First-principles data

crystal, symmetry, case, theory, remark, computed smallest direct gap [eV], experiment
scandium yttrium aluminum oxide (ScYAl₂O₆), P3̄m1, "biaxially strained by -3% in the (0001) plane, cell otherwise fixed", GLLB-SC, -, 7.649, -
BrMg₂P, R3m, -, GW (G0W0 from PBE), -, 1.359, -
AlAuSeTe, Pmm2, pressure: 6 GPa, PBE0, "doubtful: the step to a band edge, which was taken from another method's bands, may not hold here", 0.414, -
β-carborundum, -, +1% isotropic strain within the (111) plane, HSE06, -, 5.729, "unstrained SiC (cubic, F-43m): smallest direct gap = 6.0 eV (300 K)"
cubic CdO2, Pa-3, -, HSE06@PBE, -, 3.096, -
SSeSn, -, "2D sheet, +0.75% in-plane uniaxial strain perpendicular to the shortest lattice vector", PW91, -, 1.352, -
barium zinc selenide (BaZnSe₂), P3m1, pressure: 2 GPa, r2SCAN+rVV10, -, 1.455, -
rock-salt ZnO, Fm-3m, -, optB88-vdW, -, 2.196, "ZnO (wurtzite, P63mc): band gap = 3.2 eV"
BaBiIO₂, Cmcm, -, HSE06, -, 4.310, -
AlBN₂, P3m1, -, r2SCAN, -, 2.341, -
lithium chloride, Fm3̄m, pressure: 3 GPa, GW (G0W0 from LDA), -, 9.579, "LiCl (Fm-3m) at ambient pressure: band gap = 9.5 eV (approximate, exciton absorption not clearly separated, optical absorption)"
barium calcium zirconium oxide (BaCaZr₂O₆), Fm3̄m, -, PBEsol, -, 3.229, -
strontium hafnium titanium oxide (Sr₃HfTi₂O₉), P4/mmm, -, PBE, -, 2.048, -
lanthanum lutetium oxide, C2/m, under uniaxial strain of +1.5% in the [010] direction, PBE, -, 4.073, "LaLuO3 (Pnma): optical gap = 5.6 eV (at an unstated temperature, on a single crystal)"
SnZnS2, P-6m2, at 1 GPa, HSE06@PBE, -, 1.179, -
barium aluminum titanium oxide (BaAl₂TiO₆), P4/mmm, pressure: 1.5 GPa, PBEsol, -, 0.926, -